DFT results

According to r²SCAN, SiS (Pmma) has a volume of 25.2 Å^3/atom.
At the r²SCAN level, Y2Zr2O7 (Fd-3m) (remark: without LO-TO splitting) shows a top zone-centre optical mode of 778 1/cm.
According to r²SCAN, a monoclinic CdCu2GeS2Se2(100) slab (#5) (remark: may be polar) has an E_surf of 0.89 J m-2.
According to r²SCAN, cubic PtZn4 (#198) has a root-mean-square band velocity at EF of 7.72 10⁵ m/s, an unscreened plasma frequency along a of 4.81 eV, a plasma frequency along the b axis of 4.81 eV and an ωp,c of 4.81 eV.
According to r2SCAN+rVV10, triclinic ordered Sr0.25Ca0.75SbS2F (#1) has a formation energy per atom of -1.96 eV/atom.
According to r2SCAN+rVV10, an orthorhombic As2GeS(010) slab (#31) has an E_surf of 0.24 J m-2.
According to r²SCAN, tetragonal CaN2O2Y3 (#139) has a magnetic moment of 0.00 μ_B/atom.
According to derived from AMSET without the carriers' screening of phonons (r2SCAN's bands fitted to HSE06's, with spin-orbit coupling), and from the phonons' Boltzmann equation (r2SCAN), cubic Bi4Cu3La3 (#220) (temperature: 300) has a peak p-type ZT at 900 K with the lattice thermal conductivity scaled from 300 K of 1.74.
At the r²SCAN level, trigonal GeRu3Ti2 (#164) shows a formation energy per atom of -0.79 eV/atom.
According to r²SCAN, a cubic Cs2H6Sn(311) slab (#225) has an E_surf of 0.10 J m-2.
At the r2SCAN+rVV10 level, monoclinic IInS4Sb2 (#12) shows a magnetic moment of 0.00 μ_B/atom.
At the PET-OMAD, anharmonic (SCPH), static frequency at 300 K, on a structure that the potential relaxed and DFT didn't level, rhombohedral IrKSe2 (#166) (temperature: 300) shows a static SCPH frequency of the lowest zone-center optical mode at 300 K using an MLIP of 95 1/cm.
At the r²SCAN level, orthorhombic Sb2Se2SrTe8 (#20) shows a volume of 35.9 Å^3/atom.
At the r²SCAN level, tetragonal Au2Li11Pt2 (#123) shows a bulk modulus K of 41 GPa.
According to r2SCAN+rVV10, monoclinic CuRbS3Te (#14) has a pressure coefficient of the mean refractive index of 69.60 10⁻³ per GPa, a maximum stress-optic coefficient of 32.6 per TPa, a maximum acousto-optic figure of merit M2 for longitudinal waves of 245.08 10⁻¹⁵ s³/kg and a Brillouin figure (n⁷p²/ρv)_max of 5373.6 10⁻⁹ m² s/kg.
At the ensemble Monte Carlo (on r2SCAN's valleys corrected by HSE06) level, tetragonal Al2AsLiSe2 (#119) (bands: hse06, direction: fastest, kelvin: 300, field: 100, length: 50) shows a longitudinal electron mobility (∥ E, Monte Carlo) of 450 cm²/Vs.
At the r²SCAN level, a monoclinic GaPt2S2Sb(100) slab (#4) shows an ionization potential (IP) of 5.59 eV.
According to r2SCAN+rVV10, chalcopyrite copper gallium sulfide has a volume of 18.4 Å^3/atom. As measured, it has a volume of 18.75 Å³/atom (diffraction).
At the PBEsol level, orthorhombic AsGaNi2 (#59) shows a density of 7.92 g/cm3, a decomposition energy (negative if stable) of 48 meV atom⁻¹ and a DOS(EF) of 0.48 per eV per atom.
At the r²SCAN level, rhombohedral Gd2O3 (gadolinium oxide) (#167) shows a shear modulus G of 58 GPa and an E of 154 GPa. When Gd2O3 (C2/m) is measured, the Young's modulus is 157 GPa (powder, sonic resonance). When Gd2O3 (monoclinic, C2/m) is measured, the shear modulus is 58 GPa (polycrystal, 293 K, zero porosity, read from graph).
At the HSE06 level, Zn4Si10O23F2 (P21212) shows a calculated lowest direct bandgap of 5.87 eV.
According to r²SCAN, the (151) surface of HfTa8MoGa2 (Cccm) has an E_vac − EF of 4.13 eV.
According to r²SCAN, orthorhombic Co2C (dicobalt carbide) (#58) has a density of 7.98 g/cm3, a decomposition energy (negative if stable) of 251 meV atom⁻¹, an atomization energy per atom of 5.44 eV/atom and a DOS(EF) of 0.46 per eV per atom. Measurements on it find a density of 7.76 g/cm³.
At the r²SCAN level, Zn3WN4 (Pmn21) shows a volume of 12.2 Å^3/atom.